## Zn₂SSe(010) slab [#8], 9.7 Å thick film
PBEsol results
electron affinity (EA): 3.75 eV

## InAs, (110)-oriented film, ≈9 Å thick, As → P substitution at the outermost As sites
HSE06@PBE results
theoretical smallest valence-to-conduction band gap at the same k-point: 1.458 eV

## MnFe₂Co(010) slab [#44], 6.0 Å thick film
PET-OMat-S (machine-learned potential) results
surface energy per unit area: 2.46 J/m2

## Al₂NP [#156], oxygen-for-nitrogen substitution, on 1 of 9 sublattice sites
PBE+D3 results
remark: doubtful: it includes the strain energy of another functional's geometry
substitution energy: -1.47 eV

## CaTiO₃ [#74]
SevenNet-l3i5 (machine-learned potential) results
average volume per atom: 11.5 A^3/atom
experiment: CaTiO3 (Pnma): volume 11.18 Å³/atom (diffraction)

## ZrSnS₄(110) slab [#74], 5.1 Å thick film
PBE results
remark: doubtful: it includes the strain energy of another functional's geometry
surface energy per unit area: 0.30 J/m2

## 3C-SiC(110) slab [#216], d_slab = 6.2 Å, hydrogen termination
HSE06@PBE results
theoretical smallest valence-to-conduction band gap at the same k-point: 3.439 eV
experiment: bulk SiC (3C, F-43m): smallest direct gap 6.0 eV (298 K)

## ThSc₃As₄ [#221], neutral vacancy on the thorium sublattice, 32-atom supercell, elemental reference states
r²SCAN results
ΔE_f: 4.13 eV